First-principles data

La17 O36 Ru1 Sn6 (space group P1) by r2SCAN meta-GGA => calculated bandgap 0.82 eV
C1 N3 Ti4 (space group R-3m), dilute-limit Pt incorporation by r2SCAN meta-GGA => ΔH_sol(Pt) 3.61 eV, enthalpy of solution of Pt at saturation 4.69 eV, misfit volume of Pt 15.3 Å³
Be1 Pr2 Sb4 (space group P-4m2) by r²SCAN+rVV10 => formation energy E_f of the most favorable swap defect between two different elements 2.70 eV
Al5 Pd2 (space group C2/c) by r2SCAN meta-GGA => elongation of the equilibrium morphology 1.06, Wulff shape flatness 1.18, largest {hkl} Wulff area fraction 20 %, mean specific surface energy of the Wulff polyhedron 1.083 J/m2, ΔE_f (5 nm particle) -0.394 eV per atom, sphericity (Wulff construction) 0.93
Ca7 O48 Ru16 Si1 (space group Cm) by r2SCAN meta-GGA => calculated density 4.94 g cm⁻³, energy relative to competing phases 56 meV/atom, E_coh per atom 5.18 eV per atom
Ag1 La1 Ni1 (space group Pnma), neutral La vacancy (VLa), La-rich by r2SCAN meta-GGA => formation enthalpy 3.15 eV
Cu2 Ga1 Te3 (space group Imm2), (132) facet by r²SCAN+rVV10 => surface formation energy 0.56 J/m2
magnesium scandium selenide spinel by r2SCAN meta-GGA => formation energy E_f of the most favorable swap defect between two different elements 1.02 eV
As3 In5 Se3 (space group Pmm2) by r2SCAN meta-GGA => ion-clamped dielectric constant (r²SCAN) 9.13
monoclinic indium vanadate (space group C2/m) by DFT (PBEsol) => calculated density 4.60 g cm⁻³, energy relative to competing phases 22 meV/atom; vs measured: InVO4 (phase not stated): density 4.61 g/cm³ (crystalline phase)
Be1 N1 Pr1 (space group Cmcm) by r²SCAN+rVV10 (remark: 4f moments left out) => net magnetization 0.00 μB/atom
B6 Nb2 Tm1 (space group P6/mmm), (0001) facet, sites: 2 by RPA, on RPBE's structures => ΔE_ads of CO at the RPA level -0.94 eV
Zn4Cr3V(P2O7)4 (space group P1) by r²SCAN+U (remark: the magnetic order is undecided) => maximum local moment m_max 3.15 μ_B, net magnetization 0.17 T, energy advantage of parallel spin alignment over the best alternative arrangement 0.0 meV per magnetic atom
1:2 ordered perovskite barium magnesium tantalate by a hybrid's calculation of manganese's light (HSE06 ΔSCF on r²SCAN+U's structure, scaled to measurement) => luminescence energy of divalent manganese 1.782 eV
Tl2SnAs2S6 (space group P-3) by r²SCAN+rVV10 => net magnetization 0.00 μB/atom
As4 Cd1 In2 Sn1 (space group I-42m) by HSE06 with spin-orbit coupling => bandgap calculated using HSE06 with SOC 0.41 eV, spin-orbit split-off energy Δ_SO (HSE06) 0.382 eV, valence-band-edge spin splitting calculated with HSE06 0.000 meV, coefficient of the k-linear term in the valence-band-edge spin splitting calculated with HSE06 0.11 eV Å, HSE06 Rashba fraction of the VBM spin texture 0.00 %, proportion of spin along one axis at the top of the valence band (HSE06 functional) 52 %